DFT results

formula  symmetry  experiment  functional  remark  result
PbZr2Sr3O9  P-3m1, #164  -  HSE06  -  density 6.117 g/cm³; mean distance to the nearest neighbour 2.241 Å; lattice constant a 5.885 Å; lattice constant c 7.210 Å; mean distance from Sr to its 12 nearest neighbours 2.943 Å
Pt2OCl2  I41/amd, #141  -  r2SCAN  -  density 7.599 g/cm³; mean distance to the nearest neighbour 2.151 Å; lattice constant a 6.524 Å; lattice constant c 9.797 Å; mean distance from Pt to its 2 nearest neighbours 2.040 Å
Pt2TaSe2S3Te  Cm, #8  -  r2SCAN+D3(BJ)  -  density 8.254 g/cm³; mean distance to the nearest neighbour 2.439 Å; lattice constant a 13.18 Å; lattice constant b 3.563 Å; lattice constant c 8.445 Å; β of the conventional cell 104.8 °
Ba3SrAu2O  Immm  -  r2SCAN  -  density 6.728 g/cm³; mean distance to the nearest neighbour 2.877 Å; lattice constant a 4.992 Å; lattice constant b 5.329 Å; lattice constant c 16.88 Å; mean distance from Ba to its 2 nearest neighbours 2.969 Å
IrP2  P21/c, #14  density = 9.32 g/cm³ (300 K), a = 5.74, b = 5.79, c = 5.85 Å (powder, on the paper's own axes)  HSE06  -  density 9.368 g/cm³; mean distance to the nearest neighbour 2.243 Å; lattice constant a 5.732 Å; lattice constant b 5.784 Å; lattice constant c 5.840 Å; β of the conventional cell 111.5 °
Ti2V10Cr3Mo  Pmmm  -  r2SCAN  -  density 6.654 g/cm³; mean distance to the nearest neighbour 2.570 Å; lattice constant a 5.974 Å; lattice constant b 5.983 Å; lattice constant c 5.984 Å; mean distance from Mo to its 8 nearest neighbours 2.630 Å
Sb3AsP12  R3m, #160  -  rev-vdW-DF2  -  density 3.929 g/cm³; mean distance to the nearest neighbour 2.410 Å; lattice constant a 7.166 Å; lattice constant c 23.15 Å; mean distance from As to its 3 nearest neighbours 2.388 Å; mean distance from Sb to its 3 nearest neighbours 2.555 Å
BaSr2CaMg4Co4Ga8  I4/mmm  -  r2SCAN  -  density 5.032 g/cm³; mean distance to the nearest neighbour 2.525 Å; lattice constant a 6.553 Å; lattice constant c 19.11 Å; mean distance from Ba to its 12 nearest neighbours 3.441 Å; mean distance from Ca to its 12 nearest neighbours 3.202 Å
ilmenite-type SnMgO3  R-3, #148  a = 5.234 Å (rhombohedral)  r2SCAN  -  density 5.623 g/cm³; mean distance to the nearest neighbour 2.040 Å; lattice constant a 5.266 Å; lattice constant c 14.09 Å; mean distance from Mg to its 6 nearest neighbours 2.122 Å
Sn2SrBa3O8  Amm2, #38  -  HSE06  -  density 6.422 g/cm³; mean distance to the nearest neighbour 2.209 Å; lattice constant a 5.842 Å; lattice constant b 5.842 Å; lattice constant c 13.11 Å; mean distance from Ba to its 9 nearest neighbours 2.849 Å
AuAg3Ti3  Cmcm, #63  -  PBEsol  -  density 9.598 g/cm³; mean distance to the nearest neighbour 2.750 Å; lattice constant a 4.683 Å; lattice constant b 20.96 Å; lattice constant c 4.683 Å; mean distance from Au to its 10 nearest neighbours 2.813 Å
CuInTeS  P1  -  PBEsol  -  density 5.657 g/cm³; mean distance to the nearest neighbour 2.403 Å; lattice constant a 7.124 Å; lattice constant b 7.132 Å; lattice constant c 8.267 Å; mean distance from Te to its 4 nearest neighbours 2.692 Å
BaAl4O7  P63/m  -  HSE06  -  density 4.289 g/cm³; mean distance to the nearest neighbour 1.874 Å; lattice constant a 4.892 Å; lattice constant c 13.35 Å; mean distance from Al to its 4 nearest neighbours 1.839 Å
NbTa3In4O16  C2, #5  -  r2SCAN  -  density 7.683 g/cm³; mean distance to the nearest neighbour 1.961 Å; lattice constant a 9.679 Å; lattice constant b 11.58 Å; lattice constant c 7.080 Å; β of the conventional cell 132.6 °
Cu4NaK3S4  C2/m, #12  -  HSE06  -  density 3.432 g/cm³; mean distance to the nearest neighbour 2.600 Å; lattice constant a 19.59 Å; lattice constant b 3.983 Å; lattice constant c 6.914 Å; β of the conventional cell 110.4 °
Li8ZnCdN4  P2/m  -  PBEsol  -  density 3.253 g/cm³; mean distance to the nearest neighbour 1.994 Å; lattice constant a 6.240 Å; lattice constant b 3.597 Å; lattice constant c 6.903 Å; β of the conventional cell 107.6 °
SnSiO4  Pmmm, #47  -  r2SCAN  -  density 5.788 g/cm³; mean distance to the nearest neighbour 1.874 Å; lattice constant a 2.947 Å; lattice constant b 6.347 Å; lattice constant c 6.466 Å; mean distance from Sn to its 6 nearest neighbours 1.998 Å
SnGe4CSi2  P1, #1  -  r2SCAN  -  density 4.989 g/cm³; mean distance to the nearest neighbour 2.159 Å; lattice constant a 5.446 Å; lattice constant b 5.448 Å; lattice constant c 6.547 Å; mean distance from Ge to its 4 nearest neighbours 2.445 Å
Cr2Cu2Ba2TeS5  Pm, #6  -  r2SCAN  -  density 4.954 g/cm³; mean distance to the nearest neighbour 2.522 Å; lattice constant a 8.326 Å; lattice constant b 3.882 Å; lattice constant c 8.669 Å; β of the conventional cell 108.3 °
ZrSn3Se6Te2  P1  -  rev-vdW-DF2  doubtful: the cells may differ in a second way, such as a distortion that only some of them made, so their differences needn't come from the stated change  density 6.007 g/cm³; mean distance from Zr to its 6 nearest neighbours 2.798 Å
LiNbO3-type SnZnO3  R3c, #161  a = 5.262, c = 14.003 Å (powder)  PBEsol  -  density 6.861 g/cm³; mean distance to the nearest neighbour 2.007 Å; lattice constant a 5.273 Å; lattice constant c 13.99 Å; mean distance from Sn to its 3 nearest neighbours 2.045 Å
Zn2CdMgS4  I-42m, #121  -  PBEsol  -  density 3.851 g/cm³; mean distance to the nearest neighbour 2.371 Å; lattice constant a 5.514 Å; lattice constant c 11.22 Å; mean distance from Zn to its 4 nearest neighbours 2.338 Å
ZnRhCoB  P21, #4  -  r2SCAN  -  density 9.046 g/cm³; mean distance to the nearest neighbour 2.143 Å; mean distance from Rh to its 3 nearest neighbours 2.103 Å; mean distance from Co to its 3 nearest neighbours 2.071 Å
Ag4MoWO8  F-43m  -  HSE06  -  density 6.688 g/cm³; mean distance to the nearest neighbour 1.985 Å; lattice constant a 9.411 Å; mean distance from Mo to its 4 nearest neighbours 1.764 Å; mean distance from W to its 4 nearest neighbours 1.785 Å